Calculated properties

Co2AsTe2, nanosheet, bilayer, one layer rotated by 180°, Te directly above Co
functional: rVV10
work function: 4.8 eV

L12 TiAl3 [Pm-3m]
functional: OFR2
remark: doubtful: it includes the strain energy of another functional's geometry
formation energy: -0.4 eV/atom
experiment: TiAl3 (DO22, I4/mmm): formation enthalpy -146.4 kJ/mol (298 K)

trigonal MnCrS4 [P-3m1], superlattice with 2/2 periodicity
functional: rev-vdW-DF2
magnetic moment: 0.2 μB/atom

tetragonal IrSnPb [P4/mmm], superlattice with 2/2 periodicity
functional: mBEEF
reflectance at 589 nm: 61.93 %
refractive index at 589 nm: 2.660
extinction coefficient at 589 nm: 3.815
refractive index at 193 nm: 1.396
extinction coefficient at 193 nm: 2.474

tetragonal Ni3HgGa2 [P4/mmm]
functional: r2SCAN
volume: 13 Å³/atom

rhombohedral Ba3Sr3Sn2O2 [R-3m], superlattice with 1/1 periodicity
functional: PBEsol+D3
formation energy: -1.6 eV/atom

tetragonal Ir2Ni4Al2C [P4/mmm]
functional: TPSS
density of states within about 0.4 eV of the Fermi level: 0.389 states/eV per atom

Ti3Pt [Pm-3n]
functional: EAM (force field)
volume: 17 Å³/atom
experiment: volume 15.91 Å³/atom (diffraction)

Ni3GeTe2, nanosheet, 180°-twisted bilayer, Te-on-Te stacking
functional: rVV10
work function: 4.4 eV

cubic Sr2RuNbO6 [Fm-3m]
functional: SevenNet-l3i5 (machine-learned potential)
volume: 13 Å³/atom

trigonal PtSeS [P3m1]
functional: HSE06+D3(BJ)
calculated band gap: 0.5 eV

monoclinic MnPtSe4 [C2/m]
functional: LDA
magnetic moment: 0.4 μB/atom

monoclinic HfZrFe7 [C2/m], superlattice with 2/2 periodicity
functional: PBEsol
magnetic moment: 1.4 μB/atom

Sr2Ag2Pd2ZnGe3 [P2], 2 + 2 superlattice
functional: r2SCAN
volume: 21 Å³/atom

Co3Ni [P4/mmm]
functional: HSE12
calculated band gap: 0.0 eV

monoclinic Ti2AgAu [P2/m], superlattice with 4/4 periodicity
functional: PBEsol
magnetic moment: 0.2 μB/atom

trigonal CdHgSeS [P3m1], superlattice with 3/3 periodicity
functional: r2SCAN
volume: 22 Å³/atom

Hf2Zr2RuRh3 [Cm], 2 + 2 superlattice
functional: HSE06
remark: doubtful: it includes the strain energy of another functional's geometry
formation energy: -1.0 eV/atom

C15 NbCr2
functional: LDA
volume: 13 Å³/atom
experiment: volume 14.13 Å³/atom (diffraction)

orthorhombic VZnAlGa [Pmm2], superlattice with 2/2 periodicity
functional: r2SCAN
density of states within about 0.4 eV of the Fermi level: 0.526 states/eV per atom

monoclinic Sr4AgAuO4F2 [C2/m]
functional: r2SCAN
formation energy: -2.5 eV/atom

cubic W3Sn [Pm-3n]
functional: optPBE-vdW
density of states within about 0.4 eV of the Fermi level: 0.545 states/eV per atom

tetragonal Zn2VSe4 [I-4]
functional: PBEsol
density of states within about 0.4 eV of the Fermi level: 0.317 states/eV per atom
spin polarisation near the Fermi level: 92.12 %
largest spin moment on one atom: 1.064 μB

ZrSeHI, sheet, two layers, parallel, Se over H
functional: vdW-DF-cx
binding energy of the two layers: 0.317 J/m²

rhombohedral Zr3Ta3AlIr [R32], superlattice with 2/2 periodicity
functional: MACE-MPA-0 (machine-learned potential)
elastic constant C44: 67.71 GPa
Poisson's ratio (Hill average): 0.341
longitudinal speed of sound in a polycrystal: 4.410 km/s
transverse speed of sound in a polycrystal: 2.167 km/s
elastic Debye temperature: 273.0 K

tetragonal ordered InAs0.5P0.5 [P4/mmm], superlattice with 3/3 periodicity
functional: r2SCAN
density: 6.369 g/cm³
mean distance to the nearest neighbour: 2.755 Å
lattice constant a: 3.946 Å
lattice constant c: 16.85 Å
mean distance from P to its 6 nearest neighbours: 2.773 Å
mean distance from As to its 6 nearest neighbours: 2.820 Å

CdZn2Bi2 [P-3m1]
functional: SevenNet-0 (machine-learned potential)
formation energy: 0.1 eV/atom

rock-salt AgBr [Fm-3m]
functional: PET-OMat-S+D3(BJ) (machine-learned potential)
formation energy: -0.5 eV/atom
experiment: formation enthalpy -101 kJ/mol (298 K)

ZrTiSeTe3 [Pm]
functional: r2SCAN+rVV10
remark: doubtful: it includes the strain energy of another functional's geometry
formation energy: -1.0 eV/atom

1T-SnSe2 [P-3m1]
functional: rVV10
remark: doubtful: it relaxed to a cell whose proportions differ from the given one's by over 8%
calculated band gap: 0.1 eV
experiment: band gap 1.31 eV (indirect absorption edge at 5-300 K)

chalcopyrite ZnGeAs2 [I-42d]
functional: r2SCAN
calculated band gap: 0.6 eV
experiment: band gap 1.15 eV (chalcopyrite, 300 K)

tetragonal KNaPo [P4/nmm]
functional: sX-LDA
onset of strong absorption (10 per μm): 2.728 eV
reflectance at 589 nm: 19.45 %
refractive index at 589 nm: 2.554
extinction coefficient at 589 nm: 0.228
refractive index at 193 nm: 0.974
extinction coefficient at 193 nm: 1.516